{"compound": "Cd₃STe₅Zn₃", "space_group": "#1", "system": "substitutional Al impurity at the Zn site (site 1 of 3), 1 in 6", "method": "HSE06", "computed largest gap near EF [eV]": 1.417, "computed electronic gap between occupied and empty levels [eV]": 0.000}
{"compound": "I₂SSb₂Se", "space_group": "#6", "system": "neutral antisite Se on the I sublattice (3-fold site), 24-atom cell", "method": "rVV10", "computed largest gap near EF [eV]": 0.824, "computed electronic gap between occupied and empty levels [eV]": 0.000}
{"compound": "copper metasilicate", "space_group": "#51", "experiment": "CuSiO3 (dehydrated dioptase, R-3): band gap = 3.52 eV (powder, 300 K, UV-VIS reflectance)", "method": "OFR2", "remark": "not the ground state", "computed largest gap near EF [eV]": 1.221, "computed electronic gap between occupied and empty levels [eV]": 0.713}
{"compound": "CdCu₂SeSnTe₃", "space_group": "#8", "system": "substitutional Hg impurity at the Cu site, 1 in 8", "method": "HSE06", "computed largest gap near EF [eV]": 0.367, "computed electronic gap between occupied and empty levels [eV]": 0.000}
{"compound": "BaLa₂Te₄", "space_group": "#63", "system": "neutral missing Ba atom, 28-atom cell", "method": "revPBE0", "computed largest gap near EF [eV]": 2.223, "computed electronic gap between occupied and empty levels [eV]": 2.223}
{"compound": "MgS₂Te₂Zn₃", "space_group": "#6", "system": "substitutional As impurity at the Te site (next to 2 Mg and 2 Zn), 12.5% As", "method": "B3PW91", "remark": "doubtful", "computed largest gap near EF [eV]": 1.005, "net spin magnetic moment per cell [μ_B]": 0.500, "highest spin magnetic moment among all atomic sites [μ_B]": 0.171}
{"compound": "BiTaO4", "space_group": "P-1", "system": "Se substituting for O (site 3 of 8), 1 in 16", "experiment": "undoped BiTaO4 (P-1): band gap = 2.77 eV (powder, UV-visible diffuse reflectance)", "method": "N12-SX", "computed largest gap near EF [eV]": 3.307, "computed electronic gap between occupied and empty levels [eV]": 3.307}
{"compound": "W2S3Se", "space_group": "Imm2", "system": "neutral S vacancy (site 1 of 3), 24-atom cell", "method": "HSE06+D3(BJ)", "computed largest gap near EF [eV]": 0.752, "computed electronic gap between occupied and empty levels [eV]": 0.752}
{"compound": "CdCl₅Cs₃", "space_group": "#140", "method": "AM05", "computed largest gap near EF [eV]": 3.609, "computed electronic gap between occupied and empty levels [eV]": 3.609}
{"compound": "C₂NH₈Br", "space_group": "#11", "system": "substitutional Te impurity at the Br site, 1 in 4", "method": "AM05", "computed largest gap near EF [eV]": 3.530, "computed electronic gap between occupied and empty levels [eV]": 0.177}
{"compound": "CdNa₂O₄Ti", "space_group": "#82", "system": "substitutional Pb impurity at the Na site (site 2 of 2), 10% Pb", "method": "LDA", "computed largest gap near EF [eV]": 2.499, "computed electronic gap between occupied and empty levels [eV]": 0.000}
{"compound": "ScOF", "space_group": "Fddd", "system": "Ti substituting for Sc, 1 in 8", "method": "RS-DDH", "remark": "doubtful", "computed largest gap near EF [eV]": 4.102}
{"compound": "CaI₆Sr₂", "system": "isolated sheet", "method": "HSEsol", "computed largest gap near EF [eV]": 5.204, "computed electronic gap between occupied and empty levels [eV]": 5.204}
{"compound": "tantalum pentoxide", "space_group": "#59", "system": "substitutional Ge impurity at the O site (site 1 of 3), 10% Ge", "experiment": "undoped Ta2O5 (phase not stated): band gap = 4.2 eV (300 K)", "method": "HSE06", "remark": "doubtful: a hybrid seldom loses a moment, so this one has probably kept a false state from its start", "computed largest gap near EF [eV]": 0.640, "computed electronic gap between occupied and empty levels [eV]": 0.000, "net spin magnetic moment per cell [μ_B]": 0.125, "highest spin magnetic moment among all atomic sites [μ_B]": 0.040}
{"compound": "In₃N₇Sc₄", "space_group": "#44", "method": "HSE06", "computed largest gap near EF [eV]": 2.212, "computed electronic gap between occupied and empty levels [eV]": 2.212}
{"compound": "Si₄Sn", "space_group": "#8", "system": "substitutional Ge impurity at the Si site (site 2 of 5), 1 in 24", "method": "HISS", "computed largest gap near EF [eV]": 0.773, "computed electronic gap between occupied and empty levels [eV]": 0.773}
{"compound": "GeSi₇", "space_group": "#13", "method": "MS-PBEl", "computed largest gap near EF [eV]": 0.945, "computed electronic gap between occupied and empty levels [eV]": 0.945}
{"compound": "TiCoPtAl", "space_group": "R3m", "system": "Ni substituting for Pt, 1 in 8", "method": "HSE06", "computed largest gap near EF [eV]": 0.382, "computed electronic gap between occupied and empty levels [eV]": 0.382, "net spin magnetic moment per cell [μ_B]": 0.000, "highest spin magnetic moment among all atomic sites [μ_B]": 1.872}
{"compound": "wolframite-type indium vanadate", "system": "substitutional Ni impurity at the In site, 1 in 4", "method": "DD-r²SCANH", "remark": "doubtful", "computed largest gap near EF [eV]": 1.568}
{"compound": "CsMnTe₂", "space_group": "#2", "method": "HSE06", "computed largest gap near EF [eV]": 0.707, "computed electronic gap between occupied and empty levels [eV]": 0.101, "highest spin magnetic moment among all atomic sites [μ_B]": 4.294}
{"compound": "AlN", "space_group": "Fm-3m", "system": "Zn substituting for Al, 1 in 16", "experiment": "undoped AlN (hexagonal): band gap = 6.2 eV (300 K, direct)", "method": "DSH", "computed largest gap near EF [eV]": 5.601, "computed electronic gap between occupied and empty levels [eV]": 0.000, "highest spin magnetic moment among all atomic sites [μ_B]": 0.070}
{"compound": "FeGe₅N₆O₃", "space_group": "#1", "system": "close pair", "method": "HSE06", "computed largest gap near EF [eV]": 1.225, "computed electronic gap between occupied and empty levels [eV]": 1.101, "net spin magnetic moment per cell [μ_B]": 8, "highest spin magnetic moment among all atomic sites [μ_B]": 3.746, "pair binding energy (negative = bound) [eV]": -0.406}
{"compound": "AlN₆Sc₄Y", "space_group": "#6", "system": "neutral antisite Y on the Sc sublattice (site 1 of 4), 24-atom cell", "method": "HSE06", "computed largest gap near EF [eV]": 1.217, "computed electronic gap between occupied and empty levels [eV]": 1.217}
{"compound": "CdSe₇Zn₆", "space_group": "#160", "system": "neutral missing Se atom (site 4 of 7), 42-atom cell", "method": "optPBE-vdW", "computed largest gap near EF [eV]": 1.141, "computed electronic gap between occupied and empty levels [eV]": 1.141}